Simulation summary

Q: What does r²SCAN give for ordered In0.5Ga0.5As (Cmmm)?
A: The volume is 27.0 Å³ per atom.

Task: estimate the OFR2 result for AgO4Ra2ReS2 (I4/mmm).
Answer: volume 19.4 Å³ per atom

Task: estimate the GAM result for an yttrium-on-calcium substitution in CaO8TeZr2 (Cmmm) (substitution level 1/4) (remark: doubtful: it includes the strain energy of another functional's geometry).
Answer: substitution energy -0.78 eV

Task: estimate the HSE06 result for the SeSnTe (110) surface (Pnma) (7.8 Å thick layer) (remark: doubtful: it includes the strain energy of another functional's geometry).
Answer: surface energy 0.20 J/m²

Task: estimate the PBEsol result for the AgMg2Sr (001) surface (Cmcm) (12.6 Å thick layer).
Answer: work function 3.31 eV

Task: estimate the SevenNet-l3i5 (machine-learned potential) result for CaPPt (P-6m2).
Answer: volume 20.2 Å³ per atom

Q: What does r²SCAN give for KOsOCl4 (C2/m)?
A: The density of states within about 0.2 eV of the Fermi level is 0.541 states/eV per atom and the spin polarisation near the Fermi level is -69.78 %.

Q: What does r²SCAN give for a neutral vacant molybdenum site (next to 7 Nb and 1 Ti) in Mo6Nb5Ti (Immm) (supercell of 24 atoms)?
A: The density of states within about 0.4 eV of the Fermi level is 0.931 states/eV per atom.

Task: estimate the r²SCAN result for neutral argon in an interstitial position in AsP5Y6 (C2/m) (36-atom host supercell, chemical potentials taken from the elemental phases).
Answer: formation energy 6.66 eV

Q: What does r²SCAN+SOC give for the Ge3La2Zn6 (10-10) surface (P-62m) (6.6 Å thick layer)?
A: The calculated band gap is 0.00 eV.

Task: estimate the rev-vdW-DF2 result for the (100) surface of Li2SrSnSe4 (I-42m) (10.5 Å film).
Answer: ionization energy 6.32 eV

Task: estimate the r²SCAN+rVV10 result for a (11-20) slab of potassium chromite (KCrO2) (P63/mmc) (7.6 Å thick layer) (remark: not the ground state; doubtful: it includes the strain energy of another functional's geometry).
Answer: surface energy 1.43 J/m²

Q: What does vdW-DF3-opt2 give for the (010) surface of YBiO4 (C2/c) (16.6 Å film)?
A: The calculated smallest direct gap is 1.138 eV.

Experimentally, undoped Sr2TiO4 (Ruddlesden-Popper n=1 layered perovskite, tetragonal, I4/mmm) has a band gap of 3.33 eV (powder, UV-Vis diffuse reflectance).
Task: estimate the HSE06 result for Gd substituting for Sr in Ruddlesden-Popper Sr2TiO4 (I4/mmm) (1 in 10).
Answer: calculated widest gap near the Fermi level 3.297 eV and calculated gap between filled and empty levels 0.000 eV

Q: What does HISS give for a thin film exposing the (010) face of silicon disulfide (SiS2) (thickness ~12 Å, Se replacing the outermost S atoms)?
A: The calculated smallest direct gap is 3.653 eV.

Q: What does PET-MAD-S 1.6 (machine-learned potential) give for LaPt4Zn2Al (R-3m)?
A: The elastic constant C44 is 40.36 GPa, the Poisson's ratio (Hill average) is 0.334, the longitudinal speed of sound in a polycrystal is 3.818 km/s, the transverse speed of sound in a polycrystal is 1.908 km/s and the elastic Debye temperature is 246.4 K.

Q: What does HSE06 give for PdRhY2 (I4/mmm)?
A: The calculated band gap is 0.00 eV.

Q: What does r²SCAN give for the CoGaZr (10-10) surface (P-62m) (7.9 Å thick layer)?
A: The density of states within about 0.2 eV of the Fermi level is 0.886 states/eV per atom.

Task: estimate the rVV10 result for an isolated sheet of INU (P4/nmm) (1 monolayer).
Answer: cleavage energy 0.37 J/m²

Task: estimate the r²SCAN result for the AlMn2O6 (10-10) surface (P-31m) (4.1 Å thick layer).
Answer: calculated band gap 0.00 eV

Q: What does r²SCAN+rVV10 give for a vanadium-on-tin substitution (next to 4 S and 2 Se) in Nb2S6Se4Sn3 (P1) (substitution level 1/6) (remark: doubtful: the moment doesn't fit the electron count, so bands are partly filled on this k-mesh)?
A: The net spin moment of the cell is 2.568 μB and the largest spin moment on one atom is 1.873 μB.

Q: What does PBEsol give for In substituting for Hg in HgGeF6 (R-3) (1 in 4)?
A: The substitution energy is -2.38 eV.

Task: estimate the r²SCAN result for an arsenic-on-silicon substitution in Co4Mn3Si (I4/mmm) (substitution level 1/4).
Answer: substitution energy 0.81 eV

Q: What does HSE06 give for a palladium-on-tantalum substitution in θ-tantalum nitride (substitution level 1/18) (remark: doubtful: the cell isn't fully relaxed)?
A: The density of states within about 0.4 eV of the Fermi level is 0.092 states/eV per atom.